MoSe2 [P21/m], -1.2% biaxial strain in the (001) plane by r2SCAN+D3(BJ) -> lattice parameter along the a axis 5.866 Å, unit-cell parameter b 3.244 Å, cell parameter along the c axis 6.636 Å, crystal density 6.680 g/cm^3, mean nearest-neighbour (NN) spacing 2.526 Å, shortest Se nearest-neighbour distance 2.490 Å [experiment: unstrained MoSe2 (hexagonal, P63/mmc): density 6.9 g/cm³ (298 K)]
famatinite Cu3SbS4 [I-42m], -0.5% uniaxial strain along [001] by DFT (r2SCAN) -> lattice parameter along the a axis 5.380 Å, cell parameter along the c axis 10.69 Å, crystal density 4.729 g/cm^3, mean nearest-neighbour (NN) spacing 2.306 Å, shortest Sb nearest-neighbour distance 2.438 Å, first-shell Sb bond distance (max.) 2.438 Å [experiment: unstrained Cu3SbS4 (famatinite, I-42m): a = 5.38, c = 10.76 Å, density 4.52 g/cm³ (given as specific gravity)]
CsBrCl2 [P63/mmc], +2% biaxial strain in the (0001) plane by hybrid DFT (HSE06) -> lattice parameter along the a axis 5.823 Å, cell parameter along the c axis 14.41 Å, crystal density 2.227 g/cm^3, mean nearest-neighbour (NN) spacing 2.684 Å, shortest Br nearest-neighbour distance 2.387 Å, first-shell Br bond distance (max.) 2.387 Å
TlCuSe [P4/nmm] by r2SCAN+rVV10 -> lattice parameter along the a axis 4.021 Å, cell parameter along the c axis 8.308 Å, crystal density 8.576 g/cm^3, mean nearest-neighbour (NN) spacing 2.727 Å [experiment: a = 4.087, c = 8.195 Å (X-ray diffraction)]